DFT results

compound, space group, system, method, remark, result, measured
cristobalite-type boron arsenate, "I-4, #82", -, PBEsol, -, average electron effective mass 0.68 m₀, -
AlH3 (aluminum hydride), "R-3c, #167", -, PBEsol, -, bulk modulus B0 38 GPa, bulk modulus 40 GPa (synchrotron powder XRD under pressure)
NaZnAs, P4/nmm, -, PET-OMAD-S (machine-learned potential), without LO-TO splitting, maximum zone-center phonon frequency (no LO-TO splitting) 223 1/cm, -
CdY, "Pm-3m, #221", -, PBEsol, -, theoretical density 6.651 g cm⁻³; average nearest-neighbour interatomic distance 3.196 angstrom; a-axis lattice constant 3.691 angstrom; avg. NN distance at the Cd site (8 neighbors) 3.196 angstrom, "a = 3.719 Å (CsCl type, 298 K)"
BP, Fm-3m, -, GFN1-xTB (tight binding), -, density of states N(E) averaged over approximately EF ± 0.2 eV 0.385 states/eV per atom; average electron speed at the Fermi level 11.15 10⁵ m/s; energy relative to wurtzite 938.9 meV per atom, -
LiAsF6 (lithium hexafluoroarsenate), "R-3, #148", -, PET-OMAD-S (machine-learned potential), -, elastic tensor component C44 18.01 GPa; Poisson's ratio (Voigt–Reuss–Hill average) 0.136; polycrystalline P-wave velocity 3.364 km s⁻¹; polycrystalline shear wave velocity 2.183 km s⁻¹; Debye characteristic temperature from elastic data 309.0 K, -
δ-Al3Pd2, "P-3m1, #164", -, LDA, -, density of states N(E) averaged over approximately EF ± 0.2 eV 0.226 states/eV per atom, -
Zn2CaAs2, "P-3m1, #164", external pressure of 2 GPa, r2SCAN, doubtful, average electron effective mass 0.20 m₀, -